Calculated properties

Compound & Symmetry & experimental value & Functional & Result \\
\hline
Ba2AgSe3 & Cmcm & - & r2SCAN+rVV10 & ρ × λ (worst axis) 93.4 ×10⁻¹⁶ Ω m² \\
TiNb5 & C2/m & - & r2SCAN & width of the energy range where the principal components of Re ε differ in sign 0.00 eV; mean interband ε″ (800–2500 nm) 55 \\
KCa$_{2}$Br$_{5}$ & Immm, No. 71 & - & r2SCAN+rVV10 & volume per atom 30.7 Å³/atom \\
Ru$_{2}$I$_{5}$Br & Amm2, No. 38 & - & r2SCAN+rVV10 & occupation n_4d per Ru atom 7.0; E$_{F}$-referenced center of mass of the occupied Ru 4d partial DOS -2.36 eV; occupation n_5p per I atom 5.1; E$_{F}$-referenced center of mass of the occupied I 5p partial DOS -2.77 eV; occupation n_4p per Br atom 5.2; E$_{F}$-referenced center of mass of the occupied Br 4p partial DOS -3.52 eV \\
LaPuCl$_{6}$ & P-6, No. 174 & - & r2SCAN+rVV10 & net spin moment 0.62 μB/atom \\
ZnMnN & R3m, No. 160 & - & r2SCAN & net spin moment 0.00 μB/atom \\
Ag$_{3}$CuS$_{2}$ & P1, No. 1 & - & r2SCAN & average Bader volume of Ag 21.3 Å3; average Bader volume of Cu 16.6 Å3; average Bader volume of S 22.4 Å3 \\
Rb$_{2}$Sn$_{3}$Br$_{8}$ & C2/m, No. 12 & - & r2SCAN+rVV10 shifted to the HSE06 gap & long-wavelength limit of the optical refractive index n$_{∞}$ 2.01; ion-clamped dielectric constant 4.05; 589 nm refractive index 2.11; optical anisotropy Δn in the long-wavelength limit 0.029; Δn(589 nm) 0.034; Abbe number (ν$_{d}$) 13 \\
MgNiAl5 & P4/mmm & - & r2SCAN & average partial charge on magnesium by Bader partitioning 1.58 e; average partial charge on nickel by Bader partitioning -3.63 e; average partial charge on aluminum by Bader partitioning 0.41 e \\
copper(II) hexafluorotitanate & I4/mmm, No. 139 & - & r2SCAN & calculated bandgap energy 0.75 eV \\
KCrSnS$_{4}$ & Pm, No. 6 & - & r2SCAN & occupation n_3p per K atom 6.0; occupied K 3p band center relative to the valence band maximum -13.37 eV; occupation n_3d per Cr atom 4.6; occupied Cr 3d band center relative to the valence band maximum -1.67 eV; occupation n_5s per Sn atom 1.2; occupied Sn 5s band center relative to the valence band maximum -7.65 eV \\
potassium scandium pyrophosphate & P2$_{1}$/c, No. 14 & volume = 14.15 Å³/atom (293 K, diffraction) & r2SCAN & volume per atom 14.2 Å³/atom \\
Ac$_{2}$MgN$_{2}$I$_{2}$ & I4/mmm, No. 139 & - & r2SCAN+rVV10 shifted to the HSE06 gap & long-wavelength limit of the optical refractive index n$_{∞}$ 2.34; ion-clamped dielectric constant 5.50; 589 nm refractive index 2.46; optical anisotropy Δn in the long-wavelength limit 0.079; Δn(589 nm) 0.093; E$_{onset}$ (direct absorption, α = 1/μm) 2.73 eV \\
HfAuIn & F-43m & - & r2SCAN & bulk modulus B 125 GPa \\
Na$_{3}$AmCl$_{6}$ & R3, No. 146 & - & r2SCAN+rVV10 & occupation n_6d per Am atom 1.8; occupation n_5f per Am atom 6.2; occupied Am 5f band center relative to the valence band maximum -0.61 eV; occupation n_3p per Cl atom 5.5; occupied Cl 3p band center relative to the valence band maximum -2.45 eV \\
Li2CrHf2S6 & C2/m & - & r2SCAN & Cr quadrupolar coupling magnitude 22.4 MHz; highest nuclear quadrupole resonance frequency of chromium 11.4 MHz; electric field gradient (EFG) V$_{zz}$ at hafnium nuclei -4.05 ×10²¹ V/m²; EFG asymmetry (Hf) 0.80; Hf quadrupolar coupling magnitude 330 MHz; highest nuclear quadrupole resonance frequency of hafnium 65.9 MHz \\
Ca$_{2}$IrZn$_{2}$ & Immm, No. 71 & - & r2SCAN & average partial charge on calcium by Bader partitioning 1.35 e; average partial charge on iridium by Bader partitioning -1.89 e; average partial charge on zinc by Bader partitioning -0.41 e \\
AgZnF6 & R-3 & - & r2SCAN & bulk modulus B 30 GPa \\
KCuTeBr$_{6}$ & C2, No. 5 & - & r2SCAN+rVV10 shifted to the HSE06 gap & long-wavelength limit of the optical refractive index n$_{∞}$ 2.27; ion-clamped dielectric constant 5.16; 589 nm refractive index 2.69; optical anisotropy Δn in the long-wavelength limit 0.187; Δn(589 nm) 0.566; E$_{onset}$ (direct absorption, α = 1/μm) 2.27 eV \\
Sr$_{2}$CrF$_{6}$ & P4$_{2}$/mnm, No. 136 & - & r2SCAN+U shifted to the HSE06 gap & long-wavelength limit of the optical refractive index n$_{∞}$ 1.44; ion-clamped dielectric constant 2.08; 589 nm refractive index 1.45; optical anisotropy Δn in the long-wavelength limit 0.012; Δn(589 nm) 0.013; Abbe number (ν$_{d}$) 74 \\
NdOs$_{2}$Si$_{2}$ & I4/mmm, No. 139 & - & r2SCAN & free-carrier plasma energy without interband screening 4.75 eV; minimum unscreened ħω_p over polarizations 4.07 eV; solar absorptance α$_{s}$ (opaque) 49 %; daylight transmission at 10 nm thickness 41 %; mean interband ε″ (800–2500 nm) 22 \\
Ba$_{6}$Mn$_{5}$O$_{15}$ & R32, No. 155 & - & r2SCAN+U & first-order pressure coefficient of the electronic gap 3.9 meV/GPa; calculated volumetric deformation potential of the energy gap -0.40 eV; calculated rate of change of the minimum vertical gap with the natural logarithm of volume -0.46 eV; logarithmic volume derivative of the magnetic moment 0.27; bulk modulus 104 GPa \\
Ca$_{4}$Al$_{3}$Si & Pmm2, No. 25 & - & r2SCAN & ρ × λ (worst axis) 35.5 ×10⁻¹⁶ Ω m² \\
WMoSe$_{3}$S & P3m1, No. 156 & - & r2SCAN + SOC & magnitude of the valence-band spin splitting 1 meV; spin-splitting energy ΔE (CB) 3 meV \\